Compound & Symmetry & System & Theory & Remark & Result & experiment \\
\hline
Sc₃TiZn₄ & P4/mmm, tetragonal & - & DFT-PBEsol & - & density of states within about 0.2 eV of the Fermi level 0.963 states/eV per atom; shear modulus (Hill average) 47.60 GPa; Young's modulus (Hill average) 121.8 GPa; elastic constant C11 120.7 GPa; elastic constant C12 78.20 GPa; elastic constant C13 76.86 GPa & - \\
N₂SrTi & P4/nmm, tetragonal & - & DFT-r2SCAN & - & theoretical band gap 1.18 eV & band gap = 1.63 eV (polycrystal, optical absorption edge) \\
La₂N₄W & Fddd, orthorhombic & - & r2SCAN+D3(BJ) & without LO-TO splitting & highest zone-center phonon 919 cm⁻¹ & - \\
Cu₃Mg₂Sc₂Zn & P4̄m2, tetragonal & - & r2SCAN+SOC & - & volume 16.3 Å³ per atom & - \\
lanthanum yttrium oxide & P3m1, trigonal & -0.75% biaxial strain in the (0001) plane & DFT-r2SCAN & - & strain normal to the (0001) plane 0.866 % & - \\
CsKRb2Mg4P4 & I4mm & - & DFT (LDA) & - & volume 25.7 Å³ per atom & - \\
GeMoO₂ & R3̄m, rhombohedral & -1% uniaxial strain along [11-20] & DFT-PBEsol & doubtful & density of states within about 0.2 eV of the Fermi level 0.333 states/eV per atom & - \\
GaGd₃O & Pm3̄m, cubic & -3.6% uniaxial strain along [001] & DFT-r2SCAN & not the ground state & volume 21.3 Å³ per atom & - \\
AuCrO₂ & R3̄m, rhombohedral & on the lattice of AuNiO2 & DFT-r2SCAN & - & largest spin moment on one atom 2.559 μB & - \\
wurtzite zinc sulfide & P6₃mc, hexagonal & +0.75% shear strain between [0001] and [1-100] & DFT-PBEsol & - & energy relative to the unstrained cell 0.099 meV/atom; shear stress 0.214 GPa & - \\
AsP₃Si₂Sr₂ & C2, monoclinic & - & HLE16 & doubtful & electron effective mass 0.54 electron masses & - \\
CuPtTi & P6₃/mmc, hexagonal & - & DFT-r2SCAN & - & resistivity times mean free path, ρλ (along c) 6.211 10⁻¹⁶ Ω m² & - \\